First-principles data

At the r2SCAN level, Co2O3 (R-3c) shows a shear modulus G of 170 GPa and a modulus of elasticity of 424 GPa.

According to r2SCAN, Hf2Ni3Be (P63/mmc, #194) has a volumetric mass density of 11.42 g/cm3, a ΔE vs. competing phases of 52 meV atom⁻¹, a cohesive energy per atom of 5.52 eV atom⁻¹ and a density of states at the Fermi level of 0.69 per eV per atom.

According to PBE0, Be3H4F2 (P1, #1) has a total magnetic moment per atom of 0.0 μB/atom.

According to PBE, CeCu2In (Fm-3m, #225) has an atomic volume of 19 A^3/atom. In the lab, CeCu2In (Fm-3m) shows a volume of 19.57 Å³/atom (diffraction).

According to r2SCAN, Li2IrSb (F-43m, #216) has a volumetric mass density of 9.06 g/cm3, a ΔE vs. competing phases of 72 meV atom⁻¹, a cohesive energy per atom of 3.69 eV atom⁻¹ and a density of states at the Fermi level of 0.43 per eV per atom.

At the r²SCAN+U level, LiNiF4 (P2, #3) (remark: the magnetic order is undecided) shows a maximum local magnetic moment of 1.71 μB, a μ0M of 0.00 T and an energy of the lowest non-ferromagnetic order relative to the ferromagnetic state of 0.0 meV per magnetic atom.

At the r2SCAN level, KHSO4 (Pna21, #33) shows a volumetric mass density of 2.43 g/cm3, a ΔE vs. competing phases of 12 meV atom⁻¹ and a cohesive energy per atom of 4.16 eV atom⁻¹. In experiments on KHSO4 (Pbca), the density is 2.31 g/cm³ (298 K).

According to PBE, LuIrC (P213) has an atomic volume of 15 A^3/atom.

According to r²SCAN+U fit to orders, CoMnCrO4 (C2/c, #15) (transition: Curie) has a Weiss constant from a fit to ordered spin states of -253 K.

According to r2SCAN, RbLi2F3 (Cmcm, #63) has a total magnetic moment per atom of 0.0 μB/atom.

At the HSEsol level, Cd2SiTe4 (P-42m, #111) shows a total magnetic moment per atom of 0.0 μB/atom.

According to r²SCAN with independent particles and HSE06's gap, where absorption reaches 1 per μm, Ag5Hg2Cl9 (C2/m, #12) (gap: HSE06, wavelength: 589, thickness: 500) (remark: by direct transitions alone, 1.08 eV above the indirect gap) has a threshold energy hν for an absorption coefficient of 1 per micron of 2.72 eV.